Simulation summary

Compound & Space group & Case & experimental value & Method & Remark & Result \\
\hline
Mg₄La₄Zn₃CdIn₄ & P4̄3m, No. 215 & - & - & HSE & - & VRH Poisson's ratio 0.340; vL (polycrystal) 3.526 km/s; vt (polycrystal) 1.735 km/s; elastic Debye temperature θD 197.9 K \\
Mo-Mg compound Mo₃Mg & Pm3̄n, No. 223 & cell parameters taken from Mo₃Zn & - & GGA-PBEsol & - & VRH Poisson's ratio 0.316; vL (polycrystal) 6.683 km/s; vt (polycrystal) 3.466 km/s; elastic Debye temperature θD 471.4 K \\
Sr-Sc-Ni-Ga compound SrScNi₂Ga₂ & P3̄m1, No. 164 & cell parameters taken from SrScPt₂Ga₂ & - & SevenNet-l3i5 (machine-learned potential) & - & VRH Poisson's ratio 0.339; vL (polycrystal) 3.285 km/s; vt (polycrystal) 1.622 km/s; elastic Debye temperature θD 195.9 K \\
tantalum rhodium boride TaRh₃B & Pm3̄m, No. 221 & cell parameters taken from HfRh₃B & - & GGA-PBEsol & - & VRH Poisson's ratio 0.422 \\
Mg₄La₄CdHg₃In₄ & P4̄3m, No. 215 & cell parameters taken from Mg₄La₄Zn₃CdIn₄ & - & HSE & - & VRH Poisson's ratio 0.378; vL (polycrystal) 3.328 km/s; vt (polycrystal) 1.474 km/s; elastic Debye temperature θD 169.2 K \\
ruthenium oxide RuO₂ & Pa3̄, No. 205 & - & RuO2 (P42/mnm): Debye temperature 544 K (single crystal, calorimetric, T^3 term of specific heat down to 2 K) & GGA-PBEsol & - & VRH Poisson's ratio 0.280; vL (polycrystal) 8.196 km/s; vt (polycrystal) 4.531 km/s; elastic Debye temperature θD 714.1 K \\
Nb-Ru-In compound NbRu₂In & Fm3̄m, No. 225 & - & - & r²SCAN & - & VRH Poisson's ratio 0.294; vL (polycrystal) 5.941 km/s; vt (polycrystal) 3.210 km/s; elastic Debye temperature θD 423.7 K \\
RbKZnTe & F-43m & - & - & r²SCAN & - & VRH Poisson's ratio 0.260; vL (polycrystal) 2.753 km/s; vt (polycrystal) 1.567 km/s; elastic Debye temperature θD 155.2 K \\
Li-Ti-Rh-Sn compound LiTiRhSn & F4̄3m, No. 216 & cell parameters taken from LiZrRhSn & - & GGA-PBEsol & - & VRH Poisson's ratio 0.275; vL (polycrystal) 4.771 km/s; vt (polycrystal) 2.659 km/s; elastic Debye temperature θD 347.2 K \\
hafnium aluminum nitride Hf₇AlN₂ & Fm3̄m, No. 225 & - & - & BEEF-vdW & - & VRH Poisson's ratio 0.301; vL (polycrystal) 4.520 km/s; vt (polycrystal) 2.412 km/s; elastic Debye temperature θD 307.2 K \\
BaSrScHfO₆ & F4̄3m, No. 216 & - & - & r²SCAN & - & VRH Poisson's ratio 0.263; vL (polycrystal) 6.364 km/s; vt (polycrystal) 3.611 km/s; elastic Debye temperature θD 492.7 K \\
scandium tungsten fluoride ScWF₆ & Fm3̄m, No. 225 & - & - & optB88-vdW & - & VRH Poisson's ratio 0.374 \\
Cr3Sn & Pm-3n & - & - & GGA-PBEsol & - & VRH Poisson's ratio 0.305; vL (polycrystal) 6.351 km/s; vt (polycrystal) 3.364 km/s; elastic Debye temperature θD 472.9 K \\
palladium germanide Pd₇Ge & Fm3̄m, No. 225 & - & - & AM05 & - & VRH Poisson's ratio 0.377; vL (polycrystal) 4.872 km/s; vt (polycrystal) 2.162 km/s; elastic Debye temperature θD 298.3 K \\
Ag₉NTe₃ & Pm3̄m, No. 221 & - & - & BEEF-vdW & - & VRH Poisson's ratio 0.426; vL (polycrystal) 2.861 km/s; vt (polycrystal) 1.027 km/s; elastic Debye temperature θD 123.3 K \\
La-Ru-Pb compound La₃RuPb & Pm3̄m, No. 221 & - & - & r²SCAN & - & VRH Poisson's ratio 0.287; vL (polycrystal) 3.485 km/s; vt (polycrystal) 1.905 km/s; elastic Debye temperature θD 198.3 K \\
Sc-Os compound ScOs₂ & Fd3̄m, No. 227 & - & - & GGA-PBEsol & - & VRH Poisson's ratio 0.409 \\
B2 IrAl & - & - & - & r²SCAN & - & VRH Poisson's ratio 0.309; vL (polycrystal) 5.418 km/s; vt (polycrystal) 2.847 km/s; elastic Debye temperature θD 399.1 K \\
cubic SiP₂ & - & - & - & r²SCAN & - & VRH Poisson's ratio 0.193; vL (polycrystal) 8.733 km/s; vt (polycrystal) 5.387 km/s; elastic Debye temperature θD 708.2 K \\
Zr-Cu-Cd compound ZrCu₄Cd & F4̄3m, No. 216 & cell parameters taken from ZrCu₄Zn & - & GGA-PBEsol & - & VRH Poisson's ratio 0.305; vL (polycrystal) 5.593 km/s; vt (polycrystal) 2.964 km/s; elastic Debye temperature θD 415.8 K \\
lead oxide PbO & Fm3̄m, No. 225 & cell parameters taken from BaO & - & r²SCAN & - & VRH Poisson's ratio 0.260; vL (polycrystal) 2.798 km/s; vt (polycrystal) 1.594 km/s; elastic Debye temperature θD 190.3 K \\
Cr-Fe compound Cr₃Fe & Pm3̄n, No. 223 & - & - & HSEsol & doubtful & VRH Poisson's ratio 0.319; vL (polycrystal) 7.731 km/s; vt (polycrystal) 3.986 km/s; elastic Debye temperature θD 606.5 K \\
V-Fe-Co-Pd compound VFeCoPd & Pmmm, No. 47 & - & - & GGA-PBEsol & doubtful & VRH Poisson's ratio 0.252; vL (polycrystal) 6.406 km/s; vt (polycrystal) 3.688 km/s; elastic Debye temperature θD 532.1 K \\
Nb-Rh-Al compound NbRh₄Al & F4̄3m, No. 216 & - & - & r²SCAN & - & VRH Poisson's ratio 0.354; vL (polycrystal) 5.849 km/s; vt (polycrystal) 2.780 km/s; elastic Debye temperature θD 375.9 K \\